Computed values

rhombohedral GaKSSe (R3m), using the TlGaSSe cell parameters by rVV10 (remark: without LO-TO splitting) -> highest optical phonon frequency at Γ 259 cm^-1
delta-Pd2Al3 (P-3m1) by HSE06 (remark: without LO-TO splitting) -> highest optical phonon frequency at Γ 338 cm^-1
orthorhombic Hg₂Mg₅S₆Se (Imm2) by PET-OMat-S (machine-learned potential) (remark: without LO-TO splitting) -> highest optical phonon frequency at Γ 375 cm^-1
tetragonal AlCd₂In₃Y₆ (I4mm) by r2SCAN+SOC -> electronic density of states near the Fermi level (within about 0.4 eV) 0.579 states/eV per atom
monoclinic As₄BrI₃Se₄ (Cm) by rVV10 -> calculated energy gap 0.95 eV
orthorhombic MgSSeTe₂Zn₃ (Pmm2) by PET-OMAD-S (machine-learned potential) -> average volume per atom 25.3 Å³ per atom
orthorhombic InMg₃Ni₂Rh₂ (Fmmm) by MACE-MPA-0 (machine-learned potential) -> polycrystalline shear wave velocity 2.667 km s⁻¹, Debye temperature derived from elastic moduli 358.6 K
tetragonal I₃K₂Na (I4/mmm) by TM -> mh* (harmonic average over directions) 1.063 m₀
rhombohedral MoTa₄ (R3̄m), under uniaxial strain of +1.5% in the [112̄0] direction by rev-vdW-DF2 -> electronic density of states near the Fermi level (within about 0.2 eV) 1.085 states/eV per atom
tetragonal AgGaMn₂Te₄ (I4̄2m) by optB88-vdW (remark: not the ground state) -> electronic density of states near the Fermi level (within about 0.2 eV) 0.144 states/eV per atom, degree of spin polarisation around EF -4.50 %, maximum local spin moment 4.205 Bohr magnetons
epsilon-Ti2N (P42/mnm) by r2SCAN -> average volume per atom 12.3 Å³ per atom; vs experiment: volume = 12.37 Å³/atom (diffraction)
tetragonal CuIrSnZn (I4̄m2) by HSE06 -> lowest zone-center optical phonon frequency (negative if imaginary) 91.45 cm^-1
tetragonal silver aluminium telluride (AgAlTe₂) (I4̄2d) by BLYP -> calculated energy gap 1.16 eV; vs experiment: band gap = 2.27 eV (chalcopyrite, direct)
rhombohedral ordered GaP₀.₅Sb₀.₅ (R3m), under biaxial strain of +2.4% in the (0001) plane, other dimensions fixed by MACE-MPA-0 (machine-learned potential) (remark: without LO-TO splitting) -> highest optical phonon frequency at Γ 338 cm^-1
cubic AlCuNiTi (F4̄3m) by HSE12s -> electronic density of states near the Fermi level (within about 0.2 eV) 0.343 states/eV per atom, mean Fermi speed 4.530 10⁵ m/s, G_VRH 72.72 GPa, VRH Young's modulus 189.5 GPa, C11 214.2 GPa, C12 133.2 GPa
trigonal ordered Hf₀.₅Zr₀.₅S₂ (P3̄m1), (1,1) superlattice by r2SCAN+D3(BJ) -> mass per unit volume 4.909 g/cm^3, avg. NN distance rNN 2.548 angstrom, length of lattice vector a 3.645 angstrom, unit-cell parameter c 11.70 angstrom, average distance between Hf and its 6 nearest neighbours 2.540 angstrom, average distance between Zr and its 6 nearest neighbours 2.557 angstrom